First-principles data

rocksalt lanthanum arsenide (Fm-3m) by PBE+D3(BJ) => volume 29 Å³ per atom [expt.: volume 28.72 Å³/atom (diffraction)]
SnWO5 (Pc) by PBE => volume 14 Å³ per atom
AlB5N4P2 (Amm2) by r²SCAN+D3(BJ) => volume 12 Å³ per atom
double perovskite barium yttrium tantalate (Fm-3m) by CHGNet 0.3.0 (machine-learned potential) => volume 16 Å³ per atom